{"compound": "Rb2WO4 (rubidium tungstate)", "space_group": "Fd-3m, cubic", "method": "HSE06@PBE", "calculated bandgap [eV]": 6.0}
{"compound": "Ca3Ag3As2P", "space_group": "P-62m, hexagonal", "method": "AM05", "calculated bandgap [eV]": 0.0}
{"compound": "SiO2 (silica)", "space_group": "Pna21, orthorhombic", "experiment": "SiO2 (phase not stated): band gap = 9.1 eV (298 K)", "method": "HSE06@PBE", "calculated bandgap [eV]": 7.5}
{"compound": "YPt2Si2", "space_group": "I4/mmm, tetragonal", "experiment": "YPt2Si2 (P4/nmm): band gap = 0 eV (a metal, no gap)", "method": "PW91", "calculated bandgap [eV]": 0.0}